Simulation summary

DFT-HSE06 gives ScAlN$_{2}$ (P4/mmm, tetragonal) (+1.2% equibiaxial strain in (001)) a cell parameter a of 3.080 Å, a c lattice constant of 4.278 Å, a density of 4.090 g/cm^3, an average nearest-neighbour interatomic distance of 2.139 Å, a minimum first-shell coordination distance d$_{min}$ of Sc of 2.139 Å and a longest Sc bond length in the first coordination shell of 2.178 Å. DFT-r2SCAN gives Ca$_{2}$InGaN$_{2}$ (P4mm, tetragonal) a cell parameter a of 3.612 Å, a c lattice constant of 7.834 Å, a density of 4.756 g/cm^3, an average nearest-neighbour interatomic distance of 2.098 Å, a minimum first-shell coordination distance d$_{min}$ of Ca of 2.361 Å and a longest Ca bond length in the first coordination shell of 2.562 Å. DFT-r2SCAN predicts that yttrium orthovanadate (I4$_{1}$/amd, tetragonal) (at 3 gigapascals) has a cell parameter a of 7.074 Å, a c lattice constant of 6.267 Å, a density of 4.317 g/cm^3, an average nearest-neighbour interatomic distance of 1.801 Å, a minimum first-shell coordination distance d$_{min}$ of V of 1.706 Å and a longest V bond length in the first coordination shell of 1.706 Å. Experiment gives YVO4 (I41/amd) at ambient pressure a density of 4.22 g/cm³ (298 K). Experiment gives YVO4 (zircon type, I41/amd) at ambient pressure a = 7.123, c = 6.292 Å. DFT-r2SCAN gives LaScZn2 (P4/mmm) a cell parameter a of 3.491 Å, a c lattice constant of 7.262 Å, a density of 5.903 g/cm^3 and an average nearest-neighbour interatomic distance of 2.970 Å. DFT-HSE06 gives MgGeSb2 (I-42d) (at 1.5 GPa) a cell parameter a of 6.364 Å, a c lattice constant of 12.00 Å, a density of 4.653 g/cm^3, an average nearest-neighbour interatomic distance of 2.666 Å and a ⟨d⟩ from the Sb site to its 4 NNs of 2.707 Å. DFT-r2SCAN predicts that AgSiP (R3m) has a cell parameter a of 3.477 Å, a c lattice constant of 17.71 Å, a density of 4.486 g/cm^3 and an average nearest-neighbour interatomic distance of 2.317 Å. r²SCAN+rVV10 gives HfMoS$_{3}$Te (P3m1, trigonal) (-0.8% equibiaxial strain in (0001)) a cell parameter a of 3.418 Å, a c lattice constant of 12.72 Å, a density of 6.431 g/cm^3, an average nearest-neighbour interatomic distance of 2.529 Å, a minimum first-shell coordination distance d$_{min}$ of S of 2.435 Å and a longest S bond length in the first coordination shell of 2.537 Å. DFT-r2SCAN predicts that RbGaCl$_{3}$ (C2/m, monoclinic) has a cell parameter a of 12.19 Å, a b-axis length of 7.076 Å, a c lattice constant of 8.139 Å, a density of 2.684 g/cm^3, an average nearest-neighbour interatomic distance of 2.473 Å and a conventional unit-cell parameter β of 112.7 degrees. DFT-r2SCAN gives Ag (Fm-3m) a cell parameter a of 4.104 Å, a density of 10.36 g/cm^3, an average nearest-neighbour interatomic distance of 2.902 Å and a mean interatomic distance between silver and its 12 nearest neighbouring atoms of 2.902 Å. In experiments on it, a = 4.086 Å (fcc) and the density is 10.5 g/cm³ (pure). r²SCAN+D3(BJ) gives HfSeTe (P3m1, trigonal) a cell parameter a of 3.854 Å, a c lattice constant of 19.55 Å, a density of 7.625 g/cm^3, an average nearest-neighbour interatomic distance of 2.762 Å, a minimum first-shell coordination distance d$_{min}$ of Te of 2.858 Å and a longest Te bond length in the first coordination shell of 2.880 Å. DFT-r2SCAN gives B20 nickel monosilicide (P2$_{1}$3, cubic) (+1.2% [111] uniaxial strain) a cell parameter a of 4.471 Å, a density of 6.449 g/cm^3, an average nearest-neighbour interatomic distance of 2.337 Å, a minimum first-shell coordination distance d$_{min}$ of Si of 2.332 Å, a longest Si bond length in the first coordination shell of 2.431 Å and a mean lateral strain ε$_{lat}$ of -0.390 %. When unstrained NiSi (orthorhombic, Pnma) is measured, the density is 5.92 g/cm³ (theoretical density). DFT-r2SCAN gives tungsten dioxide (Fm-3m, cubic) a cell parameter a of 4.903 Å, a density of 12.16 g/cm^3, an average nearest-neighbour interatomic distance of 2.123 Å, a minimum first-shell coordination distance d$_{min}$ of W of 2.123 Å and a longest W bond length in the first coordination shell of 2.123 Å. In the lab, WO2 (P21/c) shows a density of 11.05 g/cm³. DFT-r2SCAN predicts that Sc2S3 (C2/c) has a cell parameter a of 6.484 Å, a b-axis length of 10.96 Å, a c lattice constant of 6.361 Å, a density of 2.907 g/cm^3, an average nearest-neighbour interatomic distance of 2.541 Å and a conventional unit-cell parameter β of 109.9 degrees. Experiment gives Sc2S3 (orthorhombic, Fddd) a density of 2.91 g/cm³ (298 K). DFT-r2SCAN gives SrAl2O4 (C2) (-1.5% biaxial strain in the (010) plane) a cell parameter a of 8.840 Å, a b-axis length of 5.133 Å, a c lattice constant of 8.374 Å, a density of 3.601 g/cm^3, an average nearest-neighbour interatomic distance of 1.854 Å and a minimum first-shell coordination distance d$_{min}$ of Sr of 2.496 Å. DFT-r2SCAN gives RuCu$_{3}$Al$_{4}$ (P4/mmm, tetragonal) a cell parameter a of 3.043 Å, a c lattice constant of 11.27 Å, a density of 6.360 g/cm^3 and an average nearest-neighbour interatomic distance of 2.554 Å. DFT-r2SCAN predicts that PdNi$_{2}$InSb (P3m1, trigonal) has a cell parameter a of 4.200 Å, a c lattice constant of 5.351 Å, a density of 9.350 g/cm^3, an average nearest-neighbour interatomic distance of 2.559 Å, a minimum first-shell coordination distance d$_{min}$ of Sb of 2.433 Å and a longest Sb bond length in the first coordination shell of 2.899 Å. DFT-r2SCAN predicts that CsRbCaCl4 (I4mm) (+1.2% biaxial strain in the (001) plane) has a cell parameter a of 5.417 Å, a c lattice constant of 16.85 Å, a density of 2.689 g/cm^3, an average nearest-neighbour interatomic distance of 2.884 Å, a minimum first-shell coordination distance d$_{min}$ of Rb of 3.323 Å and a longest Rb bond length in the first coordination shell of 3.843 Å. HSE06+D3 gives Zr$_{2}$PtS$_{6}$ (P-3m1, trigonal) (+1% [1-100] uniaxial strain) a cell parameter a of 3.633 Å, a c lattice constant of 17.18 Å, a density of 4.848 g/cm^3, an average nearest-neighbour interatomic distance of 2.493 Å, a minimum first-shell coordination distance d$_{min}$ of Pt of 2.390 Å and a longest Pt bond length in the first coordination shell of 2.397 Å. DFT-r2SCAN predicts that MgHfRhGa (F-43m) has a cell parameter a of 6.442 Å, a density of 9.328 g/cm^3 and an average nearest-neighbour interatomic distance of 2.789 Å. DFT-PBEsol gives GaAlNAs (R3m, rhombohedral) a cell parameter a of 3.540 Å, a c lattice constant of 35.96 Å, a density of 4.740 g/cm^3 and an average nearest-neighbour interatomic distance of 2.072 Å. DFT-HSE06 gives Cd$_{4}$Hg$_{2}$Se$_{2}$TeS$_{3}$ (C2, monoclinic) (at 6 gigapascals) a cell parameter a of 5.933 Å, a b-axis length of 17.60 Å, a c lattice constant of 5.920 Å, a density of 6.622 g/cm^3, an average nearest-neighbour interatomic distance of 2.517 Å and a minimum first-shell coordination distance d$_{min}$ of Cd of 2.478 Å. DFT-r2SCAN gives K2HOCl (P21/m) (+1% uniaxial strain along [001]) a cell parameter a of 6.395 Å, a b-axis length of 4.188 Å, a c lattice constant of 8.244 Å, a density of 2.062 g/cm^3, an average nearest-neighbour interatomic distance of 2.024 Å and a minimum first-shell coordination distance d$_{min}$ of Cl of 2.908 Å. DFT-r2SCAN gives In2S2Te (I41md) a cell parameter a of 7.625 Å, a c lattice constant of 11.08 Å, a density of 4.343 g/cm^3, an average nearest-neighbour interatomic distance of 2.533 Å and a mean interatomic distance between tellurium and its 2 nearest neighbouring atoms of 2.734 Å. DFT-r2SCAN gives Ca$_{3}$S$_{2}$Te (P-3m1, trigonal) (-1.5% equibiaxial strain in (0001)) a cell parameter a of 4.121 Å, a c lattice constant of 10.44 Å, a density of 3.374 g/cm^3, an average nearest-neighbour interatomic distance of 2.913 Å, a minimum first-shell coordination distance d$_{min}$ of Te of 3.095 Å and a longest Te bond length in the first coordination shell of 3.095 Å. DFT-r2SCAN gives MgZrN$_{2}$ (R-3m, rhombohedral) (+1% equibiaxial strain in (0001)) a cell parameter a of 3.245 Å, a c lattice constant of 15.31 Å, a density of 5.123 g/cm^3, an average nearest-neighbour interatomic distance of 2.250 Å, a minimum first-shell coordination distance d$_{min}$ of Mg of 2.301 Å and a longest Mg bond length in the first coordination shell of 2.301 Å. DFT-HSE06 predicts that CsRbHCl (R3m, rhombohedral) (-0.8% equibiaxial strain in (0001)) has a cell parameter a of 4.590 Å, a c lattice constant of 23.05 Å, a density of 3.018 g/cm^3, an average nearest-neighbour interatomic distance of 3.199 Å, a minimum first-shell coordination distance d$_{min}$ of Rb of 3.136 Å and a longest Rb bond length in the first coordination shell of 3.295 Å. DFT-r2SCAN gives ScNbCo$_{4}$ (F-43m, cubic) a cell parameter a of 6.717 Å, a density of 8.187 g/cm^3, an average nearest-neighbour interatomic distance of 2.503 Å, a minimum first-shell coordination distance d$_{min}$ of Nb of 2.786 Å and a longest Nb bond length in the first coordination shell of 2.909 Å. DFT-HSE06 gives lithium peroxide (P4$_{2}$/mnm, tetragonal) (at 10 gigapascals) a cell parameter a of 4.330 Å, a c lattice constant of 3.500 Å, a density of 2.322 g/cm^3, an average nearest-neighbour interatomic distance of 1.670 Å, a minimum first-shell coordination distance d$_{min}$ of O of 1.486 Å and a longest O bond length in the first coordination shell of 1.486 Å. In the lab, LiO (P63/mmc) at ambient pressure shows a density of 2.3 g/cm³. DFT-r2SCAN gives La$_{4}$S$_{2}$TeSeH$_{4}$ (C2/m, monoclinic) (-1.5% equibiaxial strain in (010)) a cell parameter a of 17.34 Å, a b-axis length of 4.157 Å, a c lattice constant of 7.043 Å, a density of 5.940 g/cm^3, an average nearest-neighbour interatomic distance of 2.585 Å and a minimum first-shell coordination distance d$_{min}$ of S of 2.962 Å. DFT-PBEsol predicts that MgAu$_{2}$ZnGa (P3m1, trigonal) has a cell parameter a of 4.503 Å, a c lattice constant of 5.134 Å, a density of 10.19 g/cm^3 and an average nearest-neighbour interatomic distance of 2.549 Å. DFT-r2SCAN gives Mg$_{5}$SSe$_{4}$ (Immm, orthorhombic) (at 4 gigapascals) a cell parameter a of 3.759 Å, a b-axis length of 5.320 Å, a c lattice constant of 18.81 Å, a density of 4.145 g/cm^3, an average nearest-neighbour interatomic distance of 2.635 Å and a minimum first-shell coordination distance d$_{min}$ of S of 2.587 Å. DFT-r2SCAN predicts that MgSc$_{2}$Pd$_{3}$ (P4/mmm, tetragonal) (at 2.5 gigapascals) has a cell parameter a of 3.255 Å, a c lattice constant of 9.547 Å, a density of 7.118 g/cm^3, an average nearest-neighbour interatomic distance of 2.789 Å, a minimum first-shell coordination distance d$_{min}$ of Pd of 2.773 Å and a longest Pd bond length in the first coordination shell of 3.255 Å.